Calculated properties

Within DFT (PBE), VCrH [Cm] (under biaxial strain of +1.5% in the (001) plane) is found to have a density of states within about 0.2 eV of the Fermi level of 0.615 states/eV per atom, a mean Fermi velocity of 2.913 10⁵ m/s, an energy relative to the unstrained cell of 3.501 meV/atom and a mean in-plane stress, positive in tension of 4.364 GPa.
Within DFT (PBE), MnFeAs2O6 [Cm] (under biaxial strain of +1% in the (001) plane) is found to have a density of states within about 0.2 eV of the Fermi level of 0.304 states/eV per atom, a spin polarisation near the Fermi level of -52.82 %, a largest spin moment on one atom of 3.864 μB, an energy relative to the unstrained cell of 0.523 meV/atom and a mean in-plane stress, positive in tension of 0.593 GPa.
As measured, unstrained BaAgAs (P63/mmc) has a volume of 27.32 Å³/atom (diffraction). BaAgAs [P6_3/mmc] (uniaxial strain ∥ [0001]: -1.5%) was studied in TPSS, where its volume equals 27.5 Å³/atom.
Within DFT (PBEsol), Co2PtCu4 [R3m] (-2.4% biaxial strain in the (0001) plane) is found to have a lattice constant a of 2.516 Å, a lattice constant c of 44.05 Å, a density of 11.70 g/cm³, a mean distance to the nearest neighbour of 2.503 Å, a shortest distance from Co to its first shell of neighbours of 2.494 Å and a longest distance from Co to its first shell of neighbours of 2.623 Å.
Within DFT (PBEsol), orthorhombic chromium monoboride (uniaxial strain ∥ [010]: +2%) (remark: without LO-TO splitting) is found to have a highest zone-center phonon of 842 cm-1.
Within DFT (PBEsol), MnZnAl4Te8 [C2] (under biaxial strain of -0.5% in the (001) plane) is found to have a largest spin moment on one atom of 4.084 μB, an energy relative to the unstrained cell of 0.253 meV/atom and a mean in-plane stress, positive in tension of -0.271 GPa.
Within PBEsol0, alpha-germanium nitride is found to have a computed band gap of 4.49 eV.
Within DFT (PBEsol), Pd4Se [P-42_1c] is found to have a density of states within about 0.2 eV of the Fermi level of 0.447 states/eV per atom.
Within DFT (PBEsol), NaMnF4 [Cmmm] (remark: doubtful: the gap is so narrow that the bands may be crossed or inverted) is found to have a computed band gap of 0.09 eV.
SnSiSe4 [C2] (-4.5% biaxial strain in the (010) plane) was studied in DFT (PBEsol), where its electron effective mass equals 0.30 m_e.
SiSSe [P3m1] was studied in DFT-LDA, where its electron effective mass equals 0.31 m_e.
NiAl2 [P-3m1] was studied in r2SCAN+rVV10 (remark: doubtful), where its mean Fermi velocity equals 6.103 10⁵ m/s.
Within DFT (PBEsol), MgCdO2 [P3m1] is found to have an elastic constant C33 of 185.2 GPa, an elastic constant C44 of 25.01 GPa, a Poisson's ratio (Hill average) of 0.377, a longitudinal speed of sound in a polycrystal of 5.390 km/s, a transverse speed of sound in a polycrystal of 2.393 km/s and an elastic Debye temperature of 333.9 K.
Within DFT-LDA, WRuO4 [P-6m2] (remark: doubtful: it includes the strain energy of another functional's geometry) is found to have a formation energy of -1.48 eV/atom.
CsLi2CuS2 [P-6m2] was studied in DFT (PBEsol), where its volume equals 22.0 Å³/atom.
ordered CdS0.75Se0.25 [R3m] (under biaxial strain of +1% in the (0001) plane) was studied in DFT (PBE), where its strain normal to the (0001) plane equals -0.820 %.
HfMoZrNbO8 [P2] was studied in DFT (PBEsol) (remark: doubtful), where its largest spin moment on one atom equals 2.104 μB.
Within DFT (PBEsol), B2 lithium auride is found to have a formation energy of -0.50 eV/atom.
Hf4Cr2BN [P-3m1] was studied in MACE-MPA-0 (machine-learned potential), where its lowest optical phonon at the zone centre (negative if imaginary) equals 31.33 cm⁻¹.
In2Ga2AlP5 [R3m] was studied in GFN1-xTB (tight binding), where its shear modulus (Hill average) equals 32.14 GPa, its Young's modulus (Hill average) equals 83.69 GPa, its elastic constant C11 equals 115.4 GPa, its elastic constant C12 equals 49.73 GPa, its elastic constant C13 equals 42.03 GPa and its elastic constant C33 equals 136.5 GPa.
Within DFT (PBE), Cr2AlAs [P2_1] (under biaxial strain of +3% in the (100) plane) (remark: doubtful) is found to have a magnetic moment of 0.29 μB/atom.
In the lab, Ta2O5 (β) shows a formation enthalpy of -489 kcal/mol (powder, 298.15 K, combustion bomb calorimetry). Ta2O5 [Cmmm] was studied in rSCAN (remark: doubtful: it includes the strain energy of another functional's geometry), where its formation energy equals -3.12 eV/atom.
Within DFT-LDA, pyrite iridium oxide is found to have a density of states within about 0.4 eV of the Fermi level of 0.618 states/eV per atom.
W2MoReTe8 [Pm] (under biaxial strain of +1.6% in the (001) plane) was studied in PBE+D3(BJ), where its density of states within about 0.4 eV of the Fermi level equals 0.427 states/eV per atom, its energy relative to the unstrained cell equals 5.327 meV/atom and its mean in-plane stress, positive in tension equals 2.228 GPa.